ScAgGe [P-6m2], (11-20) face, thickness t = 6.5 Å; vdW-DF-cx (remark: doubtful: it includes the strain energy of another functional's geometry); surface formation energy: 1.51 J/m2
Nb2W2Ge3Si5 [Pmm2], neutral Nb-on-W antisite (next to 6 Ge and 4 Si), 24-atom supercell, referenced to the pure elements; PET-OMat-S (machine-learned potential); E_form: -0.66 eV
W2S3Te, Se on the S site (site 2 of 3) in a sheet, 16.7% Se-doped; DFT-PBEsol (remark: doubtful); ionization potential: 5.89 eV
MgCd6ZnSe8 [I-4m2], As on the Se site (next to 3 Cd and 1 Mg), site fraction 1/16; r2SCAN+rVV10; ΔE_sub: 2.40 eV
Ta2Al [I41/amd], (001) face, thickness t = 6.5 Å; r2SCAN+SOC; density of states N(E) averaged over approximately EF ± 0.2 eV: 0.700 states/eV per atom
La6UO12 [R-3], neutral H interstitial, calculated in a cell of 38 atoms; DFT-HSE06; calculated widest band gap in the vicinity of the Fermi level: 1.716 eV; calculated highest occupied to lowest unoccupied eigenvalue gap: 1.471 eV; total spin magnetic moment of the cell: 1 μ_B; largest atomic spin magnetic moment: 1.072 μ_B
Ca2Rh4InSb3 [P-4m2], neutral Sb vacancy (4-fold site), 30-atom cell; DFT-r2SCAN; average outward relaxation of the first-neighbor shell around the defect: 0.048 Å; largest displacement magnitude among host-lattice atoms: 0.222 Å
RuPt2NiAl4 [I4/mmm], neutral Ni-on-Ru antisite, 32-atom cell, from the pure elements; DFT-r2SCAN; E_form: 0.76 eV
ZrSnPtS6 [Cm], nanosheet, N = 2 layers; HSE03; calculated direct band gap: 2.132 eV; mh* (harmonic average over directions): 0.476 m₀
PtNi3Al4 [I4/mmm], neutral Al-on-Pt antisite, calculated in a cell of 32 atoms; DFT-HSE06; density of states N(E) averaged over approximately EF ± 0.4 eV: 0.260 states/eV per atom
cadmium(II) sulfide [R3m]; PET-OMat-S (machine-learned potential); volume per atom: 26.2 Å³/atom; vs experimental value: CdS (F-43m): volume = 24.81 Å³/atom (diffraction)
TiTaWAl [F-43m], (110) face, thickness t = 6.7 Å; DFT-PBEsol; surface formation energy: 2.43 J/m2
Pd7CuAu [Cm]; PET-OMAD-S (machine-learned potential); formation enthalpy: -0.04 eV/atom
Co4Pt3Pd2Ni [P4/mmm], (110) surface, 3.8 Å film; DFT-HSE06; calculated E_gap: 0.00 eV
Ba3LaO4 [C2/m], (010) surface, 7.5 Å film; r2SCAN+D3(BJ)-ATM; surface formation energy: 0.87 J/m2
Mo7WN8 [C2/m]; DFT-r2SCAN; density of states N(E) averaged over approximately EF ± 0.4 eV: 0.368 states/eV per atom; formation energy referenced to the P63/mmc phases of MoN and WN: 8.223 meV per atom
CaNiIn2 [Cmcm], (001) face, thickness t = 15.0 Å; DFT-r2SCAN; average nearest-neighbor distance ⟨dNN⟩: 2.699 Å; film thickness (nucleus to nucleus): 14.18 Å; min. internuclear distance: 2.620 Å
InGaS3 [P61], P on the S site (site 2 of 3), site fraction 1/18; DFT-PBEsol; ΔE_sub: 2.13 eV
Sc5Cu2 [C2/c]; optB88-vdW; density of states N(E) averaged over approximately EF ± 0.4 eV: 1.087 states/eV per atom
Au5Sn [R32], Mo on the Sn site, site fraction 1/4; DFT-PBEsol; density of states N(E) averaged over approximately EF ± 0.4 eV: 0.428 states/eV per atom
CdAl2S3Se [P1], neutral Al self-interstitial, 35-atom supercell, referenced to the pure elements; DFT-r2SCAN; E_form: 3.14 eV
Cd5OS4 [I-4m2], (100) face, thickness t = 6.1 Å; DFT-r2SCAN (remark: doubtful: the cells may differ in a second way, such as a distortion that only some of them made, so their differences needn't come from the stated change); surface formation energy: 0.54 J/m2
Sc6Ru5Sn [C2/m], Lu on the Sc site (9-fold site), site fraction 1/12; DFT-r2SCAN; ΔE_sub: 0.39 eV
Ca4YIn5 [P4/mmm]; DFT-r2SCAN; volume per atom: 27.9 Å³/atom
SnSb2Te4 [R-3m], Cr on the Sb site, site fraction 1/8; rVV10; ΔE_sub: 0.45 eV
CaPd4Ga2Al [R-3m]; PET-MAD-S 1.6 (machine-learned potential); bulk modulus B: 86 GPa
scandium orthoaluminate perovskite [Pnma], Mn on the Sc site, site fraction 1/8; DSH; calculated highest occupied to lowest unoccupied eigenvalue gap: 4.434 eV; total spin magnetic moment of the cell: 4 μ_B; largest atomic spin magnetic moment: 3.671 μ_B
RuPt2Ni2Al5 [P4mm], Sn substituting for Al (site 2 of 5), 4% Sn; DFT-r2SCAN; a-axis length: 3.020 Å; length of lattice vector c: 14.56 Å; mean distance between the dopant and its 14 nearest neighbours: 2.834 Å; volume change per atom: 1.175 %
Mo2RuAl5 [P4/mmm], neutral missing Ru atom, calculated in a cell of 32 atoms; DFT-r2SCAN; density of states N(E) averaged over approximately EF ± 0.4 eV: 0.593 states/eV per atom
L12 FePd3 [Pm-3m]; DFT-r2SCAN; magnetic moment per atom: 1.11 Bohr magnetons per atom; vs experimental value: saturation moment per atom = 1.09 μB (Cu3Au type, 0 K, ordered state)
La3Y2Au3 [Immm], (010) face, thickness t = 8.0 Å; DFT-HSE06; calculated E_gap: 0.00 eV
Nb3Ga2C [P4132], (001) surface, 8.8 Å film; DFT-PBEsol; work function Φ: 3.97 eV